Simulation summary

Compound; Space group; System; expt.; Functional; Result
CdBe3S2Te2; R3m; -; -; MACE-MPA-0 (machine-learned potential); "shear modulus (Hill average) 25.65 GPa; Young's modulus (Hill average) 66.66 GPa; elastic constant C11 86.82 GPa; elastic constant C12 41.27 GPa; elastic constant C13 29.79 GPa; elastic constant C33 125.6 GPa"
SiSnGe2O8; Cmmm; -; -; SevenNet-0 (machine-learned potential); "shear modulus (Hill average) 114.8 GPa; Young's modulus (Hill average) 289.6 GPa; Poisson's ratio (Hill average) 0.262; longitudinal speed of sound in a polycrystal 7.813 km/s; transverse speed of sound in a polycrystal 4.440 km/s; elastic Debye temperature 682.5 K"
TiTaGeSi3; C2; -; -; PET-MAD-S 1.6 (machine-learned potential); "shear modulus (Hill average) 117.3 GPa; Young's modulus (Hill average) 278.1 GPa"
ordered RuGe0.5Si0.5; P2_1; -; -; PET-OMat-S (machine-learned potential); "shear modulus (Hill average) 78.45 GPa; Young's modulus (Hill average) 205.4 GPa; Poisson's ratio (Hill average) 0.309; longitudinal speed of sound in a polycrystal 5.611 km/s; transverse speed of sound in a polycrystal 2.951 km/s; elastic Debye temperature 408.1 K"
AlScInN3; C2/m; C2 order with 57% unlike pairs; -; PET-OMat-S (machine-learned potential); "shear modulus (Hill average) 117.1 GPa; Young's modulus (Hill average) 293.6 GPa; highest zone-centre vibration of the computed cell 629.1 cm⁻¹; energy relative to the Imm2 order -14.09 meV/atom"
stishovite (silica); -; -; shear modulus 220 GPa (stishovite (rutile structure), 298 K, isotropic average), Young's modulus 531 GPa (ultrasonic sound velocities), C11 455 GPa (single crystal, Brillouin scattering), C12 211 GPa (stishovite (rutile structure), 298 K), C13 203 GPa (stishovite (rutile structure), 298 K), C33 776 GPa (stishovite (rutile structure), 298 K); SevenNet-0 (machine-learned potential); "shear modulus (Hill average) 207.6 GPa; Young's modulus (Hill average) 509.2 GPa; elastic constant C11 443.6 GPa; elastic constant C12 219.1 GPa; elastic constant C13 201.6 GPa; elastic constant C33 707.3 GPa"
wurtzite aluminum arsenide; -; -; AlAs (F-43m): shear modulus 44 GPa, Young's modulus 116 GPa; DFT-PBEsol; "shear modulus (Hill average) 37.86 GPa; Young's modulus (Hill average) 96.70 GPa; elastic constant C11 128.1 GPa; elastic constant C12 50.61 GPa; elastic constant C13 36.69 GPa"
cubic TiS2; Fd-3m; -; -; GFN1-xTB (tight binding); "shear modulus (Hill average) 18.58 GPa; Young's modulus (Hill average) 46.30 GPa; elastic constant C11 47.15 GPa; elastic constant C12 22.06 GPa; elastic constant C44 24.17 GPa"
Ti4Ta5HfSi6; Amm2; -; -; SevenNet-l3i5 (machine-learned potential); "shear modulus (Hill average) 73.76 GPa; Young's modulus (Hill average) 194.6 GPa"
ZrCrCN; P4/mmm; -; -; MACE-MPA-0 (machine-learned potential); "shear modulus (Hill average) 149.2 GPa; Young's modulus (Hill average) 365.7 GPa; elastic constant C11 469.4 GPa; elastic constant C12 191.0 GPa; elastic constant C13 69.96 GPa; elastic constant C33 419.9 GPa"
FeCoB2; Imma; -; -; PET-OMat-S (machine-learned potential); "shear modulus (Hill average) 140.7 GPa; Young's modulus (Hill average) 359.9 GPa"
ordered HgS0.625Se0.375; P3m1; -; -; PET-OMat-S (machine-learned potential); "shear modulus (Hill average) 15.68 GPa; Young's modulus (Hill average) 42.14 GPa; elastic constant C11 66.98 GPa; elastic constant C12 37.21 GPa; elastic constant C13 29.66 GPa; elastic constant C33 77.98 GPa"
PbHfBa2O6; P4/mmm; -; -; PET-MAD-S 1.6 (machine-learned potential); "shear modulus (Hill average) 88.54 GPa; Young's modulus (Hill average) 219.2 GPa; elastic constant C11 285.1 GPa; elastic constant C12 68.43 GPa; elastic constant C13 69.58 GPa; elastic constant C33 270.2 GPa"
Cu2CN2; I4/mmm; -; -; DFT-PBEsol; "shear modulus (Hill average) 26.00 GPa; Young's modulus (Hill average) 72.66 GPa; elastic constant C11 145.2 GPa; elastic constant C12 76.69 GPa; elastic constant C13 111.6 GPa"
ordered Ta0.5Nb0.5Co3; P4/mmm; -; -; SevenNet-0 (machine-learned potential); "shear modulus (Hill average) 62.04 GPa; Young's modulus (Hill average) 170.5 GPa; elastic constant C11 281.0 GPa; elastic constant C12 199.0 GPa; elastic constant C13 197.0 GPa; elastic constant C33 279.5 GPa"
wurtzite zinc sulfide; P6_3mc; -; shear modulus 33.3 GPa (single crystal), Young's modulus 87.3 GPa (single crystal), C11 131.2 GPa, C12 66.3 GPa, C13 46 GPa (single crystal, ultrasonic), C33 140.8 GPa; CHGNet 0.3.0 (machine-learned potential); "shear modulus (Hill average) 22.48 GPa; Young's modulus (Hill average) 60.68 GPa; elastic constant C11 100.3 GPa; elastic constant C12 48.64 GPa; elastic constant C13 49.69 GPa; elastic constant C33 109.4 GPa"
ordered CdSe0.5Te0.5; P-4m2; -; -; Stillinger-Weber (force field); "shear modulus (Hill average) 24.34 GPa; Young's modulus (Hill average) 62.35 GPa; elastic constant C11 80.79 GPa; elastic constant C12 25.83 GPa; elastic constant C13 34.88 GPa; elastic constant C33 73.92 GPa"
Heusler TiRu2Al; Fm-3m; -; -; SevenNet-l3i5 (machine-learned potential); "shear modulus (Hill average) 48.05 GPa; Young's modulus (Hill average) 132.4 GPa; elastic constant C11 267.8 GPa; elastic constant C12 137.6 GPa; elastic constant C44 39.13 GPa; Poisson's ratio (Hill average) 0.378"
AlNbO4; P21/c; -; -; SevenNet-0 (machine-learned potential); "shear modulus (Hill average) 98.78 GPa; Young's modulus (Hill average) 262.2 GPa"
Cd2AsBr; P3m1; -; -; DFT-PBE; "shear modulus (Hill average) 6.10 GPa; Young's modulus (Hill average) 16.52 GPa; elastic constant C11 47.75 GPa; elastic constant C12 33.58 GPa; elastic constant C13 6.55 GPa; elastic constant C33 17.47 GPa"
InSc3O6; Cm; -; -; MACE-MPA-0 (machine-learned potential); "shear modulus (Hill average) 51.76 GPa; Young's modulus (Hill average) 138.6 GPa; Poisson's ratio (Hill average) 0.339; longitudinal speed of sound in a polycrystal 6.849 km/s; transverse speed of sound in a polycrystal 3.382 km/s; elastic Debye temperature 484.7 K"
TiRuLa2O6; Fm-3m; -; -; SevenNet-l3i5 (machine-learned potential); "shear modulus (Hill average) 30.14 GPa; Young's modulus (Hill average) 85.90 GPa; elastic constant C11 306.3 GPa; elastic constant C12 133.1 GPa; elastic constant C44 12.07 GPa"
Sn2HfGeO8; Pmmm; -; -; MACE-MPA-0 (machine-learned potential); "shear modulus (Hill average) 91.93 GPa; Young's modulus (Hill average) 236.9 GPa; Poisson's ratio (Hill average) 0.288; longitudinal speed of sound in a polycrystal 6.587 km/s; transverse speed of sound in a polycrystal 3.592 km/s; elastic Debye temperature 521.4 K"
α′-Ag3In; Pm-3m; -; Ag3In (alloy, P63/mmc): Young's modulus 82.3 GPa (303 K, nanoindentation); PET-OMAD-S (machine-learned potential); "shear modulus (Hill average) 21.00 GPa; Young's modulus (Hill average) 58.62 GPa; energy relative to the P-6m2 structure -87.45 meV/atom; Poisson's ratio (Hill average) 0.396; longitudinal speed of sound in a polycrystal 3.448 km/s; transverse speed of sound in a polycrystal 1.431 km/s"